Computed values

At the DFT (PBEsol) level, Cu2AlGaI8 (C2) shows an incompressibility of 9 GPa.
According to DFT (PBEsol), Ga3Al2AsBi4 (Imm2) has an incompressibility of 46 GPa.
According to MACE-MPA-0 (machine-learned potential), Ag3ScCl6 (R-3) has an incompressibility of 35 GPa.
According to DFT (PBEsol), In3PAs2 (P6_3mc) has an incompressibility of 58 GPa.
At the hybrid DFT (HSE06) level, CoNiCuAl2 (P3m1) shows an incompressibility of 144 GPa.
According to PET-OMAD-S (machine-learned potential), Nb2O5 (C2/m) (remark: doubtful: a label or description may not fit the structure that was computed) has an incompressibility of 59 GPa.
According to DFT (r2SCAN), AuGaS2 (R-3m) has an incompressibility of 83 GPa.
According to PET-OMAD-S (machine-learned potential), Zr3Zn (Pm-3n) has an incompressibility of 99 GPa.
According to PET-OMat-S (machine-learned potential), Sr4PbTe5 (I4/mmm) has an incompressibility of 34 GPa.
According to rVV10, Pd2GeO6 (C2/m) has an incompressibility of 79 GPa.
According to DFT (PBEsol), Bi2Sb4O8S (P-1) has an incompressibility of 24 GPa.
At the DFT (PBEsol) level, Ni3Ag (Pm-3m) shows an incompressibility of 189 GPa.
According to PET-OMat-S (machine-learned potential), Pt7Ag (Fm-3m) has an incompressibility of 224 GPa.
According to PET-OMAD-S (machine-learned potential), ordered In0.75Al0.25P0.75Sb0.25 (R3m) has an incompressibility of 61 GPa.
According to PET-OMAD-S (machine-learned potential), MoIr3 (Pm-3m) has an incompressibility of 340 GPa.
According to DFT (PBEsol), BeGePAs (Cc) has an incompressibility of 82 GPa.
According to DFT (r2SCAN), InPO4 (I4_1/amd) has an incompressibility of 163 GPa. As measured, InPO4 (Cmcm) has a bulk modulus of 97 GPa (powder, synchrotron XRD in a diamond anvil cell).
According to DFT (PBEsol), MgAgGaTe3 (Cm) has an incompressibility of 43 GPa.
At the DFT (PBEsol) level, MgPt6Al (P4/mmm) shows an incompressibility of 231 GPa.
At the DFT (PBEsol) level, SrCuNiZn2 (Cmcm) shows an incompressibility of 74 GPa.
At the DFT (PBEsol) level, CaY4Se7 (Cm) shows an incompressibility of 64 GPa.
At the DFT (r2SCAN) level, zircon-type YAsO4 shows an incompressibility of 141 GPa. When it is measured, the bulk modulus is 142 GPa (zircon, powder, 300 K, high-pressure XRD).
According to PET-MAD-S 1.6 (machine-learned potential), ordered BaZn2CdAl0.5Ga0.5 (Amm2) has an incompressibility of 43 GPa.
At the hybrid DFT (HSE06) level, Ti3Ge (Pm-3n) shows an incompressibility of 136 GPa.